{"formula": "LaRh5 intermetallic", "sg": "P6/mmm, #191", "xc": "PET-OMat-S (machine-learned potential)", "remark": "without LO-TO splitting", "top zone-centre optical mode [cm-1]": 239}
{"formula": "CuAu-ordered Ga2PAs", "xc": "GFN1-xTB (tight binding)", "remark": "without LO-TO splitting", "top zone-centre optical mode [cm-1]": 294}
{"formula": "strontium tin lead oxide Sr2SnPbO6", "sg": "P4/mmm, #123", "xc": "DFT-PBE", "remark": "without LO-TO splitting", "top zone-centre optical mode [cm-1]": 674}
{"formula": "copper bismuth oxide CuBiO2", "sg": "P4mm, #99", "xc": "DFT-PBE", "remark": "without LO-TO splitting", "top zone-centre optical mode [cm-1]": 394}
{"formula": "GeSi11", "sg": "Pmm2, #25", "case": "uniaxially strained by +3% along [010]", "xc": "MACE-MPA-0 (machine-learned potential)", "remark": "without LO-TO splitting", "top zone-centre optical mode [cm-1]": 415}
{"formula": "GaBNP", "sg": "P3m1, #156", "xc": "WC", "remark": "without LO-TO splitting", "top zone-centre optical mode [cm-1]": 906}
{"formula": "zinc-blende ZnS", "xc": "PBE+D3", "remark": "without LO-TO splitting", "top zone-centre optical mode [cm-1]": 302, "lab value": "highest zone-centre phonon 277 cm⁻¹ (Raman scattering at room temperature)"}
{"formula": "ZrHf3Si2Ge2", "sg": "Pm, #6", "xc": "SevenNet-l3i5 (machine-learned potential)", "remark": "without LO-TO splitting", "top zone-centre optical mode [cm-1]": 342}